Calculated properties

| Crystal | Symmetry | System | Method | Remark | Result | observed |
|---|---|---|---|---|---|---|
| BaAg2 | P6/mmm, hexagonal | - | DFT-HSE06 | - | average DOS within approximately ±0.2 eV of the Fermi level 0.393 states/eV per atom; avg. Fermi velocity vF 6.150 10⁵ m/s; isotropic shear modulus μ (Hill approximation) 14.77 GPa; Hill Young's modulus EH 38.25 GPa; elastic modulus C11 59.70 GPa; elastic modulus C12 32.29 GPa | - |
| Sr2ZnGa3 | Pmm2 | - | DFT-r2SCAN | - | average DOS within approximately ±0.2 eV of the Fermi level 0.563 states/eV per atom; Drude plasma energy ħω_p averaged over directions 4.149 eV; ρ × λ (directional average) 17.31 10⁻¹⁶ Ω m² | - |
| ZrAuGa | C2/m, monoclinic | - | r2SCAN+D3(BJ)-ATM | - | average DOS within approximately ±0.2 eV of the Fermi level 0.655 states/eV per atom | - |
| Hf2W3 | R-3m, rhombohedral | in the unit cell of Ti2W3 | DFT-r2SCAN | - | average DOS within approximately ±0.2 eV of the Fermi level 0.779 states/eV per atom | - |
| Ba2LiAuAs2 | P-6m2, hexagonal | (10-10) in-plane biaxial strain of -1% | r2SCAN+rVV10 | - | average DOS within approximately ±0.2 eV of the Fermi level 0.021 states/eV per atom; elastic strain energy 1.731 meV per atom; average in-plane normal stress (+ tensile, − compressive) -1.037 GPa | - |
| InB3P3As | P3m1, trigonal | - | HISS | - | average DOS within approximately ±0.2 eV of the Fermi level 0.131 states/eV per atom | - |
| HfZrTa2Si2 | Cm, monoclinic | - | rMS-RPBEl | - | average DOS within approximately ±0.2 eV of the Fermi level 0.535 states/eV per atom | - |
| trigonal BaSi2 | - | under biaxial strain of -2.25% in the (11-20) plane, other dimensions fixed | PBEsol+SOC | - | average DOS within approximately ±0.2 eV of the Fermi level 0.357 states/eV per atom; avg. Fermi velocity vF 5.710 10⁵ m/s | - |
| HfCu4Au | F-43m, cubic | in the unit cell of HfNi4Au | BLYP | - | average DOS within approximately ±0.2 eV of the Fermi level 0.514 states/eV per atom | - |
| TiAu4 | I4/m, tetragonal | - | r2SCAN+SOC | - | average DOS within approximately ±0.2 eV of the Fermi level 0.624 states/eV per atom | - |
| Pd5Ag3 | Cmmm, orthorhombic | ε_[010] = +1.6%, uniaxial | rMS-RPBEl | - | average DOS within approximately ±0.2 eV of the Fermi level 0.797 states/eV per atom; elastic strain energy 0.964 meV per atom; longitudinal stress in uniaxial tension (+) or compression (−) 1.429 GPa | - |
| Hf2Si | I4/mcm, tetragonal | ε_[110] = -1%, uniaxial | r2SCAN+SOC | - | average DOS within approximately ±0.2 eV of the Fermi level 0.353 states/eV per atom; elastic strain energy 1.441 meV per atom; longitudinal stress in uniaxial tension (+) or compression (−) -2.490 GPa | - |
| Cu4SSeTe2 | P3m1 | +3% biaxial strain in the (10-10) plane, other dimensions held | DFT-r2SCAN | - | average DOS within approximately ±0.2 eV of the Fermi level 0.786 states/eV per atom; elastic strain energy 17.68 meV per atom; average in-plane normal stress (+ tensile, − compressive) 4.051 GPa | - |
| Sr2Al3Ge | R-3m, rhombohedral | in the unit cell of Sr2Al3Sn | DFT-PBEsol | - | average DOS within approximately ±0.2 eV of the Fermi level 0.457 states/eV per atom; Drude plasma energy ħω_p averaged over directions 4.594 eV; in-plane Drude plasma frequency 4.624 eV; ħω_p,c 4.533 eV; ρ × λ (directional average) 15.15 10⁻¹⁶ Ω m²; basal-plane resistivity scaling figure of merit (ρ0λ) 15.34 10⁻¹⁶ Ω m² | - |
| Mo3Ir | Pm-3n | - | TPSS | - | average DOS within approximately ±0.2 eV of the Fermi level 1.137 states/eV per atom | - |
| IrAu3 | Pm-3m, cubic | in the unit cell of IrPd3 | WC | doubtful | average DOS within approximately ±0.2 eV of the Fermi level 0.749 states/eV per atom | - |
| Ru2CuAl3 | P4/mmm, tetragonal | - | WC | - | average DOS within approximately ±0.2 eV of the Fermi level 0.376 states/eV per atom | - |
| MoWAl | Cmcm, orthorhombic | - | r2SCAN+SOC | - | average DOS within approximately ±0.2 eV of the Fermi level 0.513 states/eV per atom | - |
| Ca3PN3 | P4/mmm | - | DFT-HSE06 | - | average DOS within approximately ±0.2 eV of the Fermi level 0.222 states/eV per atom; isotropic shear modulus μ (Hill approximation) 58.35 GPa; Hill Young's modulus EH 139.1 GPa; elastic modulus C11 131.8 GPa; elastic modulus C12 28.77 GPa; elastic modulus C13 47.41 GPa | - |
| CaRh3InGe | P-6m2, hexagonal | - | optB88-vdW | doubtful | average DOS within approximately ±0.2 eV of the Fermi level 0.680 states/eV per atom | - |
| LaSnN | P4/nmm, tetragonal | in the unit cell of LaSnO | DFT-r2SCAN | - | average DOS within approximately ±0.2 eV of the Fermi level 0.864 states/eV per atom; Drude plasma energy ħω_p averaged over directions 4.035 eV; in-plane Drude plasma frequency 4.811 eV; ρ × λ (directional average) 14.02 10⁻¹⁶ Ω m²; basal-plane resistivity scaling figure of merit (ρ0λ) 10.11 10⁻¹⁶ Ω m² | - |
| RuCu2Al2 | P3m1, trigonal | - | DFT (LDA) | - | average DOS within approximately ±0.2 eV of the Fermi level 0.436 states/eV per atom | - |
| IrRuGe4 | P4/mmm, tetragonal | - | SCAN | - | average DOS within approximately ±0.2 eV of the Fermi level 0.670 states/eV per atom | - |
| ZrNi4Sn | F-43m | - | DFT-r2SCAN | - | average DOS within approximately ±0.2 eV of the Fermi level 0.888 states/eV per atom; Drude plasma energy ħω_p averaged over directions 2.326 eV; ρ × λ (directional average) 16.66 10⁻¹⁶ Ω m² | - |
| BaAg2Sn2 | I4/mmm, tetragonal | (100) in-plane biaxial strain of -0.75% | TM | - | average DOS within approximately ±0.2 eV of the Fermi level 0.363 states/eV per atom; elastic strain energy 1.364 meV per atom; average in-plane normal stress (+ tensile, − compressive) -1.017 GPa | - |
| AgZn2Al | Pmmn, orthorhombic | in the unit cell of CuZn2Al | DFT-r2SCAN | - | average DOS within approximately ±0.2 eV of the Fermi level 0.179 states/eV per atom | - |
| Cu | Fm-3m | - | DFT-r2SCAN | - | average DOS within approximately ±0.2 eV of the Fermi level 0.285 states/eV per atom; avg. Fermi velocity vF 11.41 10⁵ m/s; Drude plasma energy ħω_p averaged over directions 9.269 eV; ρ × λ (directional average) 6.572 10⁻¹⁶ Ω m² | plasma energy 8.8 eV (Drude fit to optical data) |
| ScHfP2 | P4/mmm, tetragonal | - | DFT-HSE06 | - | average DOS within approximately ±0.2 eV of the Fermi level 0.261 states/eV per atom; avg. Fermi velocity vF 9.136 10⁵ m/s; isotropic shear modulus μ (Hill approximation) 87.67 GPa; Hill Young's modulus EH 214.9 GPa; elastic modulus C11 236.0 GPa; elastic modulus C12 115.4 GPa | - |
| ordered LaSb0.2P0.8 | Immm, orthorhombic | - | HSE12s | - | average DOS within approximately ±0.2 eV of the Fermi level 0.063 states/eV per atom | - |
| CsCl-type RhIn | - | (110) in-plane biaxial strain of +1.6% | OFR2 | - | average DOS within approximately ±0.2 eV of the Fermi level 0.568 states/eV per atom; avg. Fermi velocity vF 4.162 10⁵ m/s; elastic strain energy 5.342 meV per atom; average in-plane normal stress (+ tensile, − compressive) 3.313 GPa | - |
| MgZrIrNi | F-43m | - | DFT-HSE06 | - | average DOS within approximately ±0.2 eV of the Fermi level 0.527 states/eV per atom; avg. Fermi velocity vF 5.605 10⁵ m/s | - |
| ZrCoNiZn | F-43m, cubic | ε_[111] = -0.5%, uniaxial | DFT-PBEsol | - | average DOS within approximately ±0.2 eV of the Fermi level 0.827 states/eV per atom; avg. Fermi velocity vF 3.148 10⁵ m/s; elastic strain energy 0.195 meV per atom; longitudinal stress in uniaxial tension (+) or compression (−) -1.007 GPa | - |